We ran PET-OMat-S (machine-learned potential) on a two-dimensional structure of Sc$_{2}$BiSbSe$_{4}$Te$_{2}$ (in-plane ε$_{xx}$ = ε$_{yy}$ = -1%) and found that its strain energy is 1.662 meV per atom and its mean in-plane 2D stress (positive = tensile) is -0.940 N/m.
When Hf$_{2}$P (P$\bar{6}$2m, No. 189) (under biaxial strain of -3% in the (0001) plane) is calculated with PBEsol (remark: doubtful), the density of states within about 0.2 eV of the Fermi energy is 0.458 states/eV per atom.
When paraelectric lithium niobate (R$\bar{3}$c, No. 167) (under biaxial strain of -1.5% in the (0001) plane) is calculated with SevenNet-0 (machine-learned potential), the strain energy is 3.638 meV per atom and the mean in-plane stress σ$_{∥}$ (positive = tensile) is -3.572 GPa.
We ran PBEsol on MgVPBr (P4/mmm, No. 123) and found that its net magnetization is 0.00 Bohr magnetons per atom.
We ran revPBE on TiNiSi$_{2}$ (P4/mmm, No. 123) and found that its atomic volume is 13.1 Å3/atom.
When a sheet of Hf4TiSe10 (-1% biaxial strain in its plane) is calculated with r2SCAN, the calculated VBM–CBM gap is 0.39 eV.
We ran LDA on a sheet of WReS4 (-2% uniaxial strain in its plane, at right angles to a shortest lattice vector) and found that its vacuum work function is 4.51 eV.
We ran PBEsol on Pb$_{3}$Sn$_{2}$S$_{2}$Se$_{3}$ (R3m, No. 160) and found that its bulk modulus K is 56 GPa.
We ran LDA on GaSnB$_{2}$ (R$\bar{3}$m, No. 166) (pressure: 7.5 GPa) and found that its density of states within about 0.2 eV of the Fermi energy is 0.351 states/eV per atom and its average v$_{F}$ is 12.21 10⁵ m/s.
When ordered BiOBr$_{0.5}$I$_{0.5}$ (P4mm, No. 99) is calculated with MACE-MPA-0+D3(BJ) (machine-learned potential), the lowest zone-center optical phonon frequency (negative if imaginary) is 48.70 cm^-1.
When Au$_{5}$Sn (R32, No. 155) is calculated with PBE, the atomic volume is 18.9 Å3/atom. Experimentally, it has a volume of 17.88 Å³/atom (diffraction).
When SnSi$_{2}$O$_{6}$ (C2, No. 5) (under biaxial strain of -2.25% in the (001) plane) is calculated with PBE, the conduction-band effective mass is 0.62 m_0.